Computed values

matlockite-type PbFI / DFT (PBEsol) / volume: 26.3 Å3/atom [expt.: volume 26.33 Å³/atom (293 K, diffraction)]